In experiments on Ba3Nb2O8 (R-3m), the volume is 17.29 Å³/atom (diffraction). According to PET-OMat-S+D3(BJ) (machine-learned potential), palmierite-type Ba3Nb2O8 (R-3m) has a volume per atom of 17.8 Å3/atom.
According to PET-OMat-S (machine-learned potential), MoCo3Si5 (P3m1) has a volume per atom of 13.3 Å3/atom.
At the PET-OMat-S (machine-learned potential) level, Ca2MgRh2 (Immm) shows a volume per atom of 21.8 Å3/atom.
When CaZrO3 (Pm-3m) is measured, the volume is 12.99 Å³/atom (diffraction). At the PET-OMat-S+D3(BJ) (machine-learned potential) level, cubic CaZrO3 (Pm-3m) shows a volume per atom of 13.9 Å3/atom.
According to SevenNet-l3i5 (machine-learned potential), BaSrCa2S8 (P422) has a volume per atom of 23.6 Å3/atom.
At the DFT (LDA) level, PbIn2O4 (R-3m) shows a volume per atom of 15.8 Å3/atom.
According to SevenNet-l3i5 (machine-learned potential), Sr2YScAg4Zn4 (C2/m) has a volume per atom of 23.4 Å3/atom.
According to rVV10, C4H6Cl10Ge4 (P-1) (-0.5% axial strain in the [010] direction) has a volume per atom of 18.9 Å3/atom.
Experiment gives LaP2 (Cc) a volume of 22.77 Å³/atom (diffraction). According to HSEsol, LaP2 (Fm-3m) has a volume per atom of 25.4 Å3/atom.
According to PET-OMat-S (machine-learned potential), Co6Cu2AgAl6 (Fmmm) has a volume per atom of 12.7 Å3/atom.
At the PET-MAD-S 1.6 (machine-learned potential) level, HfV2WO10 (P4) (at 10 GPa) shows a volume per atom of 11.6 Å3/atom.
Experimentally, unstrained Co (P63/mmc) has a volume of 11.08 Å³/atom (diffraction). At the DFT-PBEsol level, hcp Co (-0.8% axial strain in the [1-100] direction) shows a volume per atom of 10.3 Å3/atom.
According to DFT-PBEsol, FeNi5 (Cmmm) (+3% axial strain in the [001] direction) has a volume per atom of 10.6 Å3/atom.
As measured, Cs2GeF6 (Fm-3m) has a volume of 20.18 Å³/atom (diffraction). At the SevenNet-l3i5 (machine-learned potential) level, Cs2GeF6 (Fm-3m) shows a volume per atom of 21.5 Å3/atom.
According to SOGGA, ZnRhTe (F-43m) has a volume per atom of 18.6 Å3/atom.
At the DFT-PBEsol level, Mg2Ge2SbPAs2 (P1) shows a volume per atom of 25.3 Å3/atom.
According to PET-OMat-S (machine-learned potential), CaZnBiSb (I4/mmm) has a volume per atom of 27.0 Å3/atom.
At the DFT-PBEsol level, Na2AgCl (Cmcm) shows a volume per atom of 23.9 Å3/atom.
At the PET-OMat-S (machine-learned potential) level, HfTiTa2Si8 (P2) shows a volume per atom of 14.9 Å3/atom.
At the DFT-PBEsol level, Zr8Co2N (C2/m) (+2.4% axial strain in the [010] direction) shows a volume per atom of 18.4 Å3/atom.
According to DFT-PBEsol, Mg4MnPd5 (P4/mmm) (remark: not the ground state) has a volume per atom of 15.3 Å3/atom.
According to Stillinger-Weber (force field), Cd3Hg2SSe4 (R3m) has a volume per atom of 27.3 Å3/atom.
At the DFT-r2SCAN level, HfMo3N2 (P4mm) shows a volume per atom of 12.5 Å3/atom.
According to rVV10, C10H10Fe (P21/c) has a volume per atom of 8.8 Å3/atom.